DFT results

compound & symmetry & system & functional & remark & result & experiment \\
\hline
Y$_{3}$AlN$_{4}$ & No. 6 & - & GW (G₀W₀@PBEsol) & - & theoretical E$_{g}$ 2.48 eV & - \\
CrP & P-6m2 & - & DFT-PBE & - & DOS near E$_{F}$ (about ±0.2 eV) 0.575 states/eV per atom; average v$_{F}$ 3.683 10⁵ m/s; energy relative to the Pnma phase 38.93 meV/atom & - \\
ordered ZnS$_{0.5}$Se$_{0.5}$ & No. 156 & -1.5% biaxial strain in the (0001) plane & HSE06@PBE & - & theoretical E$_{g}$ 2.56 eV & - \\
wurtzite gallium arsenide & - & - & GW (G₀W₀@PBE) & - & theoretical E$_{g}$ 1.27 eV & GaAs (zincblende, F-43m): band gap = 1.42 eV (297 K, earlier measurement quoted from literature) \\
indium monotelluride & No. 194 & -2.4% biaxial strain in the (0001) plane & PET-MAD-S 1.6+D3(BJ) (machine-learned potential) & - & lowest Γ-point phonon frequency excluding acoustic modes (imaginary reported as negative) 16.24 cm^-1 & - \\
Ag$_{5}$FeSi$_{2}$O$_{8}$ & No. 5 & - & DFT-r2SCAN & - & largest atomic spin magnetic moment 4.040 μ_B & - \\
Sc$_{3}$CoSi$_{2}$Ge & No. 62 & - & DFT-PBE & - & volume per atom 16.9 Å3/atom & - \\
BaPbZr$_{2}$O$_{6}$ & No. 25 & +1.5% biaxial strain in the (100) plane & DFT-PBE & doubtful & harmonic average of the effective mass of holes over crystal directions 1.610 m0 & - \\